Measurements on GaTe0.5Se0.5 (alloy, monoclinic, C2/m) find a band gap of 1.8 eV (nanostructure, photoluminescence).
Task: estimate the HSE06@PBE result for ordered GaTe0.5Se0.5 in P-6m2, No. 187 (-3% uniaxial strain along [1-100]).
Answer: calculated band gap E_g 0.9 eV

Q: What does rev-vdW-DF2 give for Cl1 Cr2 P1 in P4mm, No. 99?
A: The calculated band gap E_g is 0.0 eV.